[DFT (PBEsol)] monoclinic Pb5Ge6C (Pm): formation energy = 0.34 eV per atom
[PET-OMAD-S (machine-learned potential)] rhombohedral Pt2SiGe2 (R3m): volume = 20.3 Å³ per atom
[DFT (PBEsol)] InSbGeTe4, sheet: calculated band gap = 0.34 eV
[r2SCAN meta-GGA] rhombohedral Cu5Ir2 (R-3m), lattice fixed to that of Co2Cu5: density of states within about 0.2 eV of the Fermi level = 0.465 states/eV per atom
[MACE-MPA-0 (machine-learned potential)] tetragonal RhCo (P4/nmm): volume = 12.8 Å³ per atom
[SevenNet-0 (machine-learned potential)] TiNbPt14 (P-1): bulk modulus = 225 GPa
[DFT (PBEsol)] tetragonal Mo2B (I4/mcm), (100)-plane biaxial strain: +3%, cell clamped out of plane: calculated band gap = 0.00 eV; vs experimental value: unstrained Mo2B (I4/mcm): band gap 0 eV (a metal, no gap)
[HSE06+D3] alpha-KrF2, external pressure of 2 GPa: lowest optical phonon at the zone centre (negative if imaginary) = 155.9 cm⁻¹
[r2SCAN meta-GGA] trigonal Al2Co3Mn (P-3m1): magnetic moment = 0.74 μB per atom
[HSE06+D3] triclinic C10H4Cl2N2S (P-1), external pressure of 1.5 GPa: calculated band gap = 2.17 eV
[DFT (PBEsol)] zinc-blende AlAs: volume = 22.8 Å³ per atom; vs experimental value: volume 22.67 Å³/atom (diffraction)
[MACE-MPA-0 (machine-learned potential)] trigonal Sn6CuAu3Ni2 (P-31m), P-31m atomic arrangement with 33% mixed pairs: energy relative to the P-31m order with 67% unlike pairs = 1.018 meV/atom
[HSE06 hybrid DFT] rhombohedral CsBr3 (R-3m): formation energy = -1.07 eV per atom; vs experimental value: CsBr3 (Pnma): formation enthalpy -432.6 kJ/mol (298.15 K, National Bureau of Standards evaluation of measurements)
[r2SCAN meta-GGA] trigonal Li8Mn3Hf (P3m1) (remark: not the ground state): density = 3.262 g/cm³, mean distance to the nearest neighbour = 2.695 Å, lattice constant a = 5.206 Å, lattice constant c = 8.650 Å, mean distance from the Li site to its first shell of neighbours = 2.820 Å
[PBEsol+DMFT] tetragonal Pt3Mn2 (I4/mmm) (remark: not the ground state): calculated band gap = 0.00 eV
[HSE06 hybrid DFT] trigonal HfCdF6 (P-3): calculated band gap = 5.92 eV
[HSE06+D3] monoclinic Si2H4O2SSe (Pc): mean distance from the Si site to its 2 nearest neighbours = 1.470 Å
[r2SCAN meta-GGA] orthorhombic CoIr2Mo (Cmcm), (001) in-plane biaxial strain of -0.75%: volume = 13.3 Å³ per atom
[r2SCAN meta-GGA] Fe5Co6Ga (Cmmm): longitudinal speed of sound in a polycrystal = 6.526 km/s, transverse speed of sound in a polycrystal = 3.742 km/s, elastic Debye temperature = 548.6 K
[DFT (PBEsol)] cubic AuFe4Ta (F-43m): formation energy = -0.15 eV per atom
[HISS] orthorhombic FeWV6 (Amm2), (001) in-plane biaxial strain of -0.5%: volume = 12.9 Å³ per atom
[DFT (PBEsol)] triclinic ordered Na2Li2Hf0.5Ti0.5O4 (P-1) (remark: doubtful): electron effective mass = 2.03 electron masses
[OFR2] monoclinic BiSnAg (Cm): density of states within about 0.2 eV of the Fermi level = 0.305 states/eV per atom, mean Fermi velocity = 5.753 10⁵ m/s
[DFT (PBEsol)] Pt2AgNiSi4 (Pm), -1.5% biaxial strain in the (001) plane: density of states within about 0.2 eV of the Fermi level = 0.315 states/eV per atom, energy relative to the unstrained cell = 4.445 meV/atom, mean in-plane stress, positive in tension = -3.138 GPa